Calculated properties

We ran PBE on BiAlPd4Y4 (P4/m) and found that its a-axis length is 7.596 angstrom, its length of lattice vector c is 3.883 angstrom, its ρ is 7.539 g cm⁻³, its nearest-neighbor distance averaged over all atoms is 2.852 angstrom, its shortest Y–X distance (X in the first shell) is 2.863 angstrom and its longest center-to-vertex distance in the Y coordination polyhedron is 3.449 angstrom. When IrTaSi2 (Pmn21) (under biaxial strain of -1.5% in the (001) plane) is calculated with PBE, the a-axis length is 4.064 angstrom, the lattice parameter b is 5.518 angstrom, the length of lattice vector c is 5.103 angstrom, the ρ is 12.46 g cm⁻³, the nearest-neighbor distance averaged over all atoms is 2.532 angstrom and the shortest Si–X distance (X in the first shell) is 2.492 angstrom. Experiment gives unstrained Au (P63/mmc) a = 2.9, c = 4.88 Å (diffraction). Experiment gives unstrained Au (gold, Fm-3m) a density of 19.283 g/cm³ (single crystal, 298 K). We ran PBE on 2H-gold (under biaxial strain of -1.6% in the (11-20) plane) and found that its a-axis length is 2.906 angstrom, its length of lattice vector c is 4.795 angstrom, its ρ is 18.28 g cm⁻³, its nearest-neighbor distance averaged over all atoms is 2.906 angstrom, its shortest Au–X distance (X in the first shell) is 2.906 angstrom and its longest center-to-vertex distance in the Au coordination polyhedron is 2.998 angstrom. When In3P2Sb (F222) is calculated with PBEsol, the a-axis length is 6.090 angstrom, the lattice parameter b is 6.091 angstrom, the length of lattice vector c is 18.29 angstrom, the ρ is 5.171 g cm⁻³ and the nearest-neighbor distance averaged over all atoms is 2.609 angstrom. We ran PBE on a sheet of TaWSe4 (+0.5% uniaxial strain in its plane, at right angles to a shortest lattice vector) and found that its a-axis length is 3.402 angstrom, its lattice parameter b is 5.932 angstrom, its nearest-neighbor distance averaged over all atoms is 2.570 angstrom, its thickness t measured between outermost atomic centres is 3.382 angstrom, its shortest Ta–X distance (X in the first shell) is 2.589 angstrom and its longest center-to-vertex distance in the Ta coordination polyhedron is 2.616 angstrom. We ran PBE on HfCoNi2Si4 (Pm) (-0.8% uniaxial strain along [100]) and found that its a-axis length is 4.975 angstrom, its lattice parameter b is 3.470 angstrom, its length of lattice vector c is 6.593 angstrom, its ρ is 7.059 g cm⁻³, its nearest-neighbor distance averaged over all atoms is 2.352 angstrom and its shortest Hf–X distance (X in the first shell) is 2.733 angstrom. When Ge3C (R3m) is calculated with PBE, the a-axis length is 3.663 angstrom, the length of lattice vector c is 18.40 angstrom, the ρ is 5.357 g cm⁻³, the nearest-neighbor distance averaged over all atoms is 2.144 angstrom, the shortest C–X distance (X in the first shell) is 2.008 angstrom and the longest center-to-vertex distance in the C coordination polyhedron is 2.195 angstrom. We ran PBE on BST 50/50 (Amm2) (uniaxial strain ∥ [001]: +1.5%) and found that its a-axis length is 3.946 angstrom, its lattice parameter b is 7.891 angstrom, its length of lattice vector c is 8.378 angstrom, its ρ is 5.305 g cm⁻³, its nearest-neighbor distance averaged over all atoms is 2.065 angstrom and its shortest Sr–X distance (X in the first shell) is 2.663 angstrom.